Computed values

Q: What does r2SCAN+SOC give for the vanadium ruthenium germanide V5RuGe2 (space group P-4m2)?
A: The volume is 13.2 Å³/atom.

Q: What does PBEsol give for scheelite-type barium tungsten oxide (space group I41/a)?
A: The volume is 16.4 Å³/atom.

Q: What does PET-OMat-S (machine-learned potential) give for BaSrZn4 (space group P6/mmm)?
A: The volume is 27.6 Å³/atom.

Q: What does optB88-vdW give for Tl2Ga2S3Te (space group P3m1) (under 1 GPa pressure)?
A: The volume is 26.8 Å³/atom.

Q: What does LDA give for NiIn2 (space group Fm-3m)?
A: The volume is 18.4 Å³/atom.

In experiments on NaAsS2 (P21/c), the volume is 23.00 Å³/atom (diffraction).
Task: estimate the vdW-DF-cx result for NaAsS2 (space group R-3m).
Answer: volume 20.6 Å³/atom

Q: What does PBEsol give for the sodium lithium beryllium phosphide NaLiBe2P2 (space group P-3m1)?
A: The volume is 15.1 Å³/atom.

Q: What does r2SCAN+SOC give for intermetallic W3Mo5 (space group P-4m2)?
A: The volume is 15.7 Å³/atom.